Computed values

Hf1 Sb1 Te1 (011) [No. 71] by r2SCAN+rVV10 → surface formation energy 0.7 J m-2
Hg27NS26 [F-43m], (110) surface by DFT-r2SCAN → surface formation energy 0.2 J m-2
Ir1 Mn1 O4 [No. 109] by r2SCAN+rVV10 → shear elastic modulus 108 GPa, Young's modulus 286 GPa
trirutile Cr₂TeO₆ by DFT-r2SCAN → average volume per atom 10 Å3/atom [experiment: volume 10.35 Å³/atom (diffraction)]
Ge1 N2 Sc3 [No. 194], O interstitial (Oᵢ) by DFT-r2SCAN → interstitial oxygen binding energy 3.03 eV, ΔV_rel(O_i) 9.3 Å³, change in the cell's net magnetic moment due to a single oxygen interstitial 0.00 μ_B
Ca2 O12 Si4 Zr1 [No. 11] by DFT-HSE06 → calculated electronic band gap 6.7 eV
S16 Ti1 W7 [No. 187] by HSE06+D3 → ΔHf -0.9 eV atom⁻¹
BiMgCrO5 [P21/c], bands: r2scan by DFT-r2SCAN → frontier d-band width W 0.62 eV, largest hopping integral in the frontier d bands 0.113 eV, frontier d-level spread 0.05 eV
Mn3 Nb2 Re1 (10-12) [No. 194] by DFT-r2SCAN → vacuum work function 4.0 eV
ZnAs [Pbca] by G0W0 with spin-orbit coupling → calculated electronic band gap 0.9 eV [experiment: band gap 0.9 eV (diffuse reflectance)]
F11 N5 Sb2 (110) [No. 15] by r2SCAN+rVV10 → surface formation energy 0.1 J m-2
Ti2Sn3O10 [P-421m] by the study of doping limits (r2SCAN, against HSE06's band edges) → p-type pinning level E_pin − E_VBM 1.62 eV, EC − EF at the n-type doping limit -0.14 eV
Cu7 S20 Ti10 [No. 8] by r2SCAN+rVV10 → magnetic moment 0.0 Bohr magnetons per atom
orthorhombic perovskite KNbO₃ by DFT-HSE06 → calculated electronic band gap 3.3 eV
Ca2Pd2Pt2P3 [I-4m2], (114) surface by DFT-r2SCAN → surface formation energy 1.0 J m-2
Ba3 Mo1 N4 [No. 61], face: (1 0 2) by r2SCAN, with faces that a learned potential relaxed and DFT didn't → E_f (5 nm NP, from slabs relaxed by MLIP, not DFT) -0.942 eV atom⁻¹
W3I7 [C2/c] by DFT-r2SCAN → ΔHf -0.2 eV atom⁻¹
O48 Rh1 Ru11 [No. 5] by r2SCAN+rVV10 → bulk modulus B0 17 GPa
Mo2BC [Cmcm] by DFT-r2SCAN → shear elastic modulus 196 GPa, Young's modulus 493 GPa [experiment: Young's modulus 460 GPa (orthorhombic)]
As1 O5 V1 [No. 85] by r2SCAN+U → ΔHf -1.8 eV atom⁻¹
Zr2C [P-3m1], no spin by DFT-r2SCAN → calculated density 6.16 g/cm³, cohesive energy 7.02 eV atom⁻¹, DOS at the Fermi level 0.497 per eV per atom
Y6TeO12 [R-3] by DD-r2SCANH with spin-orbit coupling → calculated electronic band gap 6.0 eV
In2 P4 Sn1 Zn1 (114) [No. 82] by r2SCAN+rVV10 → surface formation energy 1.0 J m-2
CaBiSe2F [P4/nmm], interstitial H by a hydrogen-like model (on r2SCAN+rVV10's band mass) (remark: a hydrogen-like estimate) → trap depth of the deepest defect level, relative to the nearest band edge 0.00 eV, donor level below the CBM 0.00 eV